| Formula | Symmetry | Case | Method | Result | experimental value |
|---|---|---|---|---|---|
| Nb3V2N6 | P6_3/mcm, no. 193 | (10-13)-oriented surface | r2SCAN meta-GGA | surface energy γ 1.98 J/m^2 | - |
| MnRh2O5H | P6_3/mmc, no. 194 | - | r2SCAN meta-GGA | cell volume per atom 9.8 A^3/atom | - |
| Tl3In2O5(OH)5 | Pmn2_1, no. 31 | - | r2SCAN+rVV10 | cell volume per atom 10.6 A^3/atom | - |
| Cu9CoO5 | P2/c, no. 13 | - | r2SCAN+rVV10 | mass per unit volume 6.23 g/cm^3; energy relative to the most stable decomposition products 167 meV per atom; cohesion energy 4.22 eV per atom | - |
| AlB3C3 | Pnma | - | r2SCAN meta-GGA | shear modulus 89 GPa; modulus of elasticity in tension 230 GPa | - |
| CaSiO3 | Imma, no. 74 | - | r2SCAN meta-GGA | cell volume per atom 9.1 A^3/atom | CaSiO3 (P-1): volume 13.26 Å³/atom (diffraction) |
| InGaV2O6 | C2/m, no. 12 | - | HSE06 hybrid DFT | magnetization M 0.00 μB per atom | - |
| Bi2FePdO6 | P1, no. 1 | - | r2SCAN+U+rVV10 | max. atomic moment 3.77 μB; net magnetization 0.00 T; energy of the lowest non-ferromagnetic order relative to the ferromagnetic state -85 meV per magnetic atom | - |
| CrRuAl3 | Pm-3m | - | r2SCAN meta-GGA | formation energy from the elements -0.36 eV per atom | - |
| Al2B | C2/m, no. 12 | - | r2SCAN meta-GGA | mass per unit volume 2.83 g/cm^3; energy relative to the most stable decomposition products 49 meV per atom; cohesion energy 4.44 eV per atom; DOS at E_F 0.26 per eV per atom | - |
| Bi3GaTe6 | R-3m, no. 166 | - | r2SCAN+rVV10 | cell volume per atom 33.2 A^3/atom | - |
| Mg2CoO4 | Fd-3m, no. 227 | - | r2SCAN+U | formation energy from the elements -2.06 eV per atom | - |